DFT results

Crystal	Symmetry	Case	Method	Result	lab value
chromic sulfide (Cr$_2$S$_3$)	R$\bar{3}$	+1.6% uniaxial deformation along [0001]	LDA	cell parameter a 5.647 Å; c-axis length 16.21 Å; ρ 4.454 g cm⁻³; mean NN distance 2.308 Å; minimum first-shell coordination distance d$_{min}$ of Cr 2.305 Å; longest Cr–neighbour distance in the first coordination sphere 2.338 Å	unstrained Cr2S3 (R-3): a = 5.94, c = 16.67 Å; unstrained Cr2S3 (rhombohedral, R-3): density = 3.92 g/cm³ (theoretical density)
NiHf$_3$Si$_4$	Pm	(010) plane strained biaxially by +2.25%	PBEsol	cell parameter a 5.198 Å; b-axis length 3.691 Å; c-axis length 6.857 Å; ρ 9.080 g cm⁻³; mean NN distance 2.475 Å; minimum first-shell coordination distance d$_{min}$ of Hf 2.643 Å	-
In$_2$Ni$_3$Sb$_2$	C2/m	-	PBE	cell parameter a 12.21 Å; b-axis length 4.113 Å; c-axis length 5.435 Å; ρ 8.344 g cm⁻³; mean NN distance 2.628 Å; conventional unit-cell parameter β 108.7 °	-
AlB$_3$P$_4$	P$\bar{4}$3m	+1.5% uniaxial deformation along [111]	LDA	cell parameter a 4.769 Å; ρ 2.808 g cm⁻³; mean NN distance 2.038 Å; minimum first-shell coordination distance d$_{min}$ of Al 2.218 Å; longest Al–neighbour distance in the first coordination sphere 2.229 Å; average lateral strain -0.238 %	-
Mn$_4$Tb$_3$Ge$_2$Si$_2$	Immm	-	PBE	cell parameter a 3.870 Å; b-axis length 4.069 Å; c-axis length 25.73 Å	-
dialuminum trisulfide (Al$_2$S$_3$)	R$\bar{3}$c	(0001) plane strained biaxially by -3%	PBE	cell parameter a 5.891 Å; c-axis length 16.75 Å; ρ 2.972 g cm⁻³; mean NN distance 2.351 Å; minimum first-shell coordination distance d$_{min}$ of Al 2.351 Å; longest Al–neighbour distance in the first coordination sphere 2.438 Å	unstrained Al2S3 (γ, R-3c): density = 2.36 g/cm³
NiFe$_5$	Cmmm	-1% uniaxial deformation along [100]	PBEsol	cell parameter a 2.784 Å; b-axis length 3.937 Å; c-axis length 11.84 Å; ρ 8.647 g cm⁻³; mean NN distance 2.410 Å; minimum first-shell coordination distance d$_{min}$ of Ni 2.409 Å	-
ordered K$_{1.5}$Li$_{0.5}$O	Pn$\bar{3}$m	under an applied pressure of 12 GPa	r2SCAN	cell parameter a 5.730 Å; ρ 2.758 g cm⁻³; mean NN distance 2.481 Å; minimum first-shell coordination distance d$_{min}$ of Li 2.481 Å; longest Li–neighbour distance in the first coordination sphere 2.481 Å; ΔV/V -18.38 %	-
Hf$_4$CN$_2$	I$\bar{4}$m2	-	PBE	cell parameter a 4.568 Å; c-axis length 9.209 Å; ρ 13.03 g cm⁻³; mean NN distance 2.247 Å; minimum first-shell coordination distance d$_{min}$ of C 2.286 Å; longest C–neighbour distance in the first coordination sphere 2.298 Å	-
ordered Ta$_{0.5}$Nb$_{0.5}$Ru	I4/mmm	under an applied pressure of 5 GPa	PBE	cell parameter a 4.299 Å; c-axis length 6.779 Å; ρ 12.62 g cm⁻³; mean NN distance 2.737 Å; minimum first-shell coordination distance d$_{min}$ of Nb 2.737 Å; longest Nb–neighbour distance in the first coordination sphere 3.389 Å	-
CuCo2O4	R3m	+1% uniaxial strain along [0001]	PBEsol	cell parameter a 5.627 Å; c-axis length 14.25 Å; ρ 6.258 g cm⁻³; mean NN distance 1.890 Å; minimum first-shell coordination distance d$_{min}$ of Cu 1.926 Å; longest Cu–neighbour distance in the first coordination sphere 2.005 Å	-
keatite (silicon(IV) oxide)	P4$_3$2$_1$2	-	PBEsol	cell parameter a 7.529 Å; c-axis length 9.130 Å; ρ 2.313 g cm⁻³; mean NN distance 1.615 Å; shortest Si–X distance (X any atom) 1.612 Å	a = 7.456, c = 8.604 Å (keatite, tetragonal); SiO2 (γ-tridymite (orthorhombic)): density = 2.26 g/cm³ (293 K)
Al4P3As	Amm2	+1% biaxial strain in the (001) plane	PBE	cell parameter a 3.972 Å; b-axis length 7.944 Å; c-axis length 11.01 Å; ρ 2.636 g cm⁻³; mean NN distance 2.403 Å; minimum first-shell coordination distance d$_{min}$ of Al 2.389 Å	-
AgSb$_2$	P2$_1$/c	-	PBEsol	cell parameter a 6.850 Å; b-axis length 5.915 Å; c-axis length 9.203 Å; ρ 6.771 g cm⁻³; mean NN distance 2.723 Å; conventional unit-cell parameter β 112.4 °	-
GdYBr6	-	sheet	PBE	cell parameter a 7.307 Å; mean NN distance 2.819 Å; thickness between the outermost atoms 3.245 Å	-
Al$_2$GaAs$_3$	I$\bar{4}$m2	+1% uniaxial deformation along [001]	PBEsol	cell parameter a 4.003 Å; c-axis length 17.18 Å; ρ 4.205 g cm⁻³; mean NN distance 2.460 Å; minimum first-shell coordination distance d$_{min}$ of Al 2.460 Å; longest Al–neighbour distance in the first coordination sphere 2.462 Å	-